At the SevenNet-0+D3(BJ) (machine-learned potential) level, Ca2Mg2Se3S (Amm2, No. 38) shows a highest zone-centre vibration of the computed cell of 343.5 cm⁻¹.
According to r2SCAN meta-GGA, CaSbO2Cl (P21/m) (+2% biaxial strain in the (001) plane) has a lowest optical phonon at the zone centre (negative if imaginary) of 79.32 cm⁻¹, a mean electronic relative permittivity of 3.598 and a long-wavelength refractive index (mean over directions) of 1.897.
In experiments on Ni2GeO4 (cubic, Fd-3m) at ambient pressure, the ordered moment is 2.2 μB (for Ni, 4.2 K). According to PBEsol+SOC, spinel nickel orthogermanate (16 GPa) has a largest spin moment on one atom of 1.533 μB and a largest orbital moment on one atom, in size of 0.131 μB.
According to SCAN, Ta3RuN4 (P-6m2, No. 187) (remark: doubtful: it includes the strain energy of another functional's geometry) has an energy of formation of -0.7 eV/atom.
At the HSE06 hybrid DFT level, SiRu2O6 (P-31m) shows a density of states within about 0.2 eV of the Fermi level of 0.132 states/eV per atom, a spin polarisation near the Fermi level of -88.49 % and a largest spin moment on one atom of 1.306 μB.
According to mBEEF, Sr4SbBiO (I4mm, No. 107) has a volume of 32 Å³/atom.
Experimentally, SeO2 (P42/mbc) has a volume of 14.65 Å³/atom (173 K, diffraction). At the DFT-LDA level, selenious anhydride (P212121, No. 19) shows a volume of 13 Å³/atom.
According to DFT (PBEsol), TaW2Si6 (C222) has a phonon-limited resistivity at 300 K of 36 μΩ cm.
According to DFT-LDA, Ca5As5P3 (Cm, No. 8) has a mean electron mass of 0.41 m_e.
According to DFT (PBEsol), BaSrPdAg (Amm2, No. 38) ((001) biaxial strain, ε = -2%) (remark: without LO-TO splitting) has a top optical phonon of 130 cm-1.
Experiment gives InGaZnO4 (amorphous) an electron mobility of 2.5 cm²/(V s) (Hall mobility, low-quality film (low laser fluence), as deposited, 3-5e19 carriers per cm3). At the PBEsol on HSE06 bands with spin–orbit coupling level, indium gallium zinc oxide (R3m, No. 160) (sheared by +1.5% between the [0001] and [11-20] axes) shows an electron mobility at 300 K (mean over directions) of 326.0 cm²/(V s).
According to DFT (PBEsol), ScHfN2 (P63/mmc, No. 194) has a volume of 11 Å³/atom.